- HfSnS<sub>3</sub> [Cmc2<sub>1</sub>, orthorhombic]: r2SCAN+rVV10 compression modulus 42 GPa
- Tl2Mo4O13 [R3]: r2SCAN+U compression modulus 38 GPa
- CuAl<sub>4</sub>As<sub>3</sub>Te<sub>2</sub> [I-4m2, tetragonal]: r2SCAN compression modulus 68 GPa
- YCuZn<sub>2</sub>Te<sub>4</sub> [R3m, rhombohedral]: r2SCAN+rVV10 compression modulus 54 GPa
- Sn<sub>6</sub>Ge<sub>7</sub>Te<sub>10</sub>S<sub>3</sub> [R3, rhombohedral]: r2SCAN+rVV10 compression modulus 34 GPa
- CmVO<sub>4</sub> [P2<sub>1</sub>/c, monoclinic]: r2SCAN compression modulus 113 GPa
- PbBiCrTiO<sub>6</sub> [R3, rhombohedral]: r2SCAN+U compression modulus 150 GPa
- Al3Te5 [P21/c]: r2SCAN compression modulus 23 GPa
- calcium iodate (Ca(IO<sub>3</sub>)<sub>2</sub>) [P2<sub>1</sub>, monoclinic]: r2SCAN+rVV10 compression modulus 30 GPa
- CaYAs<sub>2</sub> [R-3m, rhombohedral]: r2SCAN compression modulus 60 GPa
- V<sub>2</sub>Mo<sub>2</sub>O<sub>11</sub> [Imm2, orthorhombic]: r2SCAN+rVV10 compression modulus 65 GPa
- ordered Mg<sub>0.25</sub>Zn<sub>0.75</sub>Se [I-42m, tetragonal]: r2SCAN compression modulus 61 GPa
- Na<sub>2</sub>Ta<sub>3</sub>S<sub>6</sub> [P-62m, hexagonal]: r2SCAN compression modulus 69 GPa
- orthorhombic lanthanum gallium oxide: r2SCAN compression modulus 180 GPa [experiment: bulk modulus = 165 GPa (second-order Birch-Murnaghan fit to published V-P data)]
- ordered Mg<sub>0.25</sub>Hg<sub>0.75</sub>Te [P-43m, cubic]: r2SCAN+rVV10 compression modulus 42 GPa
- SrMg<sub>30</sub>NiO<sub>32</sub> [P4/mmm, tetragonal]: r2SCAN+U compression modulus 162 GPa
- LuScIr<sub>2</sub> [Fm-3m, cubic]: r2SCAN compression modulus 170 GPa
- TiNi<sub>4</sub>H [Cmmm, orthorhombic]: r2SCAN compression modulus 212 GPa
- nitrosyl hexafluorophosphate ((NO)(PF<sub>6</sub>)) [P1, triclinic]: r2SCAN+rVV10 compression modulus 25 GPa
- Cs<sub>4</sub>RbInPb<sub>8</sub> [R-3m, rhombohedral]: r2SCAN+rVV10 compression modulus 14 GPa
- Au<sub>3</sub>AsS<sub>3</sub> [R3c, rhombohedral]: r2SCAN+rVV10 compression modulus 40 GPa
- B1 lead monoselenide: r2SCAN+rVV10 compression modulus 54 GPa [experiment: bulk modulus = 54 GPa (cubic, from single-crystal elastic constants)]
- BaThN<sub>4</sub> [C2, monoclinic]: PBEsol compression modulus 105 GPa
- Hf5Si3 [I4/mcm]: PBEsol compression modulus 147 GPa
- TiNb<sub>3</sub> [R-3m, rhombohedral]: r2SCAN compression modulus 155 GPa
- CsY<sub>4</sub>BiTe<sub>4</sub> [R3m, rhombohedral]: r2SCAN compression modulus 44 GPa
- MoReOsB6 [Ama2]: r2SCAN compression modulus 335 GPa
- Ag<sub>9</sub>Zn<sub>2</sub>Si<sub>2</sub> [I-43m, cubic]: r2SCAN compression modulus 99 GPa
- VO2 [I4/m]: r2SCAN+U compression modulus 170 GPa [experiment: VO2 (monoclinic M1, P21/c): bulk modulus = 213 GPa (300 K, high-pressure powder XRD)]
- Pb<sub>3</sub>Cu<sub>8</sub>ZnO<sub>8</sub> [P2, monoclinic]: r2SCAN+U compression modulus 62 GPa
- Ni4Be2Si [I4/mmm]: r2SCAN compression modulus 206 GPa
- BaNiO2 [Cmcm, orthorhombic]: r2SCAN+U+rVV10 compression modulus 90 GPa